DFT results

compound  case  method  volume [Å³ per atom]  experimental value
1T-SnS2  under biaxial strain of -1% in the (0001) plane  PET-OMat-S+D3(BJ) (machine-learned potential)  22.3  -
fcc Cu  under an applied pressure of 4 GPa  EAM (force field)  11.5  Cu (Fm-3m) at ambient pressure: volume = 11.81 Å³/atom (diffraction)